BeP2O6 (I-42m, tetragonal) was studied in r2SCAN meta-GGA, where its high-frequency dielectric constant equals 2.06. Within r2SCAN meta-GGA, Li5Pt3Sb3 (P63/mmc, hexagonal) is found to have a mean atomic volume of 17.7 Å^3/atom. Within DFT (PBEsol), Ti2O3F (P4/mmm, tetragonal) is found to have a calculated density of 4.34 g/cm3 and a DOS at E_F of 0.23 per eV per atom. In experiments on Ti2O3F (rutile, P42/mnm), the density is 4.26 g/cm³ (X-ray density, X-ray cell). Within PBEsol, from the optical spectrum, ZnB2N2 (P-3m1, trigonal) (wavelength: 633, thickness: 10) is found to have a plasma frequency of the conduction electrons of 3.94 eV. HoO(IO3) (Pca21, orthorhombic) was studied in r²SCAN, of the electrons alone, at long wavelengths, where its optical birefringence equals 0.122 and its real part of the refractive index equals 2.083. CsAlMo2O8 (P-3m1, trigonal) was studied in r2SCAN meta-GGA, where its mean atomic volume equals 18.1 Å^3/atom. As measured, CsAlMo2O8 (P-3m1) has a volume of 17.87 Å³/atom (diffraction). LiOs2Si2 (I4/mmm, tetragonal) was studied in r2SCAN meta-GGA, where its mean atomic volume equals 15.8 Å^3/atom. Within optB86b-vdW, InTeCl (C2/m, monoclinic) is found to have a mean atomic volume of 32.8 Å^3/atom. defect chalcopyrite CdGa2Te4 (I-4) was studied in r2SCAN meta-GGA, where its electronic dielectric permittivity ε_el (r2SCAN meta-GGA) equals 8.70. Within r2SCAN meta-GGA, tetragonal CsAgCl2 is found to have a mean atomic volume of 31.6 Å^3/atom. In experiments on CsAgCl2 (Cmcm), the volume is 29.84 Å³/atom (diffraction). Within r2SCAN meta-GGA, CsLaSe6 (P4/nbm, tetragonal) is found to have a calculated density of 4.96 g/cm3, a ΔE vs. competing phases of 84 meV per atom and an atomization energy per atom of 3.48 eV per atom. SrRh6SiSb3 (P-6m2) was studied in anisotropic Eliashberg theory in r²SCAN, where its anisotropic Migdal–Eliashberg critical temperature T_c calculated with r²SCAN equals 0.0 K.